Calculated properties

Crystal  Symmetry  Case  Functional  Remark  Result  measured
ZnAu5Ag4  P2/m, #10  -  optB88-vdW  doubtful: it includes the strain energy of another functional's geometry  formation energy from the elements -0.08 eV per atom  -
Al4Ga3InAs8  C2, #5  under 1.5 GPa pressure  PET-MAD-S 1.6 (machine-learned potential)  -  atomic volume 23.0 Å3/atom  -
MoZrTi2S8  P2/m, #10  uniaxial strain ∥ [100]: -2.25%, transverse dimensions constant  rVV10  -  mean nearest-neighbour distance 2.456 Å; shortest S–X distance (X in the first shell) 2.435 Å; d_max from S to its first coordination shell 2.538 Å  -
Al2PtZn2IrMn2  P-4m2, #115  -  DFT (r2SCAN)  -  calculated density 10.04 g/cm3; mean nearest-neighbour distance 2.630 Å; lattice constant a 4.378 Å; unit cell dimension c 5.884 Å; mean Zn-site bond distance (CN = 8) 2.637 Å  -
Ba2SeH2  I4/mmm, #139  -  vdW-DF3-opt2  doubtful  hole conductivity effective mass (directional harmonic mean) 2.030 m0  -
GaIn5NAs5  Cm, #8  -  DFT (r2SCAN)  -  mean distance between the Ga site and its first-shell neighbors 1.982 Å  -
Zn2Pb4N2AsP  Pm, #6  -  DFT (r2SCAN)  doubtful: the gap is so narrow that the bands may be inverted  average electron effective mass 0.34 m0  -
TiPbGeO5  C2/c, #15  -  hybrid DFT (HSE06)  -  strong-absorption onset (α = 10 μm⁻¹) 3.816 eV; spectral reflectance at 589 nm 15.33 %; refractive index at a wavelength of 589 nm 2.287; 589 nm extinction coefficient 0.000; refractive index at a wavelength of 193 nm 2.303; 193 nm extinction coefficient 0.991  -
SrGeTe2  P4/mmm  -  DFT-PBEsol  -  average electron effective mass 0.13 m0  -
Bi2SrO6  P-31m, #162  under uniaxial strain of +2% in the [11-20] direction  DFT-PBEsol  -  atomic volume 16.1 Å3/atom  unstrained Bi2SrO6 (P-31m): volume 15.77 Å³/atom (diffraction)
wurtzite ZnTe  -  -  DD-r2SCANH  -  calculated band gap 2.39 eV  ZnTe (P63mc): band gap 2.3 eV (nanostructure, micro-photoluminescence of single nanowires at room temperature)
Zn5Ag  Cmmm, #65  under uniaxial strain of -0.75% in the [010] direction  DFT-PBEsol  -  atomic volume 14.3 Å3/atom  -
Sr3WSe6  C2/m  -  DFT (r2SCAN)  -  mean distance between the Se site and its first-shell neighbors 2.521 Å  -
PbHgCu2SeTe3  Cm, #8  -  DFT (r2SCAN)  -  near-Fermi-level density of states (DOS, window half-width ≈ 0.2 eV) 0.242 states/eV per atom  -
Ag2GeSiTe4  Fmm2, #42  -  PET-OMat-S (machine-learned potential)  -  formation energy from the elements -0.05 eV per atom  -
In4P2BiSb  Pmm2, #25  -  DFT (r2SCAN)  -  Hill-averaged shear modulus GH 24.28 GPa; Young's modulus (Voigt–Reuss–Hill average) 62.86 GPa; Poisson's ratio νH in the Hill approximation 0.294; isotropic aggregate VP 3.817 km/s; isotropic aggregate VS 2.060 km/s; Debye temperature ΘD from the average sound velocity 218.2 K  -
MoCu3  Pm-3n  -  mBEEF  doubtful: it includes the strain energy of another functional's geometry  formation energy from the elements 0.52 eV per atom  -
Cd6Cs3Rb3AsP5  P31m, #157  -  hybrid DFT (HSE06)  -  calculated band gap 0.86 eV  -
Mn2HfBa3O9  P-3m1, #164  sheared by +4.5% between the [0001] and [11-20] axes  hybrid DFT (HSE06)  -  total magnetic moment per atom 0.00 μ_B/atom  -
PbZn2Se4  I-4, #82  -  GW (G0W0 from HSE06)  -  calculated band gap 1.08 eV  -
Co7Mo  P-6m2, #187  -  DFT (r2SCAN)  doubtful  atomic volume 11.1 Å3/atom  -
GaCdAgTe2Se  Cc, #9  +1.5% isotropic strain within the (100) plane  hybrid DFT (HSE06)  -  atomic volume 30.9 Å3/atom  -
Sn4Pd  Ccce, #68  under uniaxial strain of +3% in the [100] direction  DFT (r2SCAN)  -  lattice constant a 6.678 Å; lattice parameter b 11.61 Å; unit cell dimension c 6.310 Å; calculated density 7.896 g/cm3; mean nearest-neighbour distance 2.819 Å; shortest Pd–X distance (X in the first shell) 2.819 Å  Sn4Pd (Ccce): a = 6.441 Å (298 K, Bond X-ray diffractometry, on the paper's own axes)
Ta4Nb7  P-1  at 9 GPa  DFT (r2SCAN)  -  atomic volume 17.3 Å3/atom  -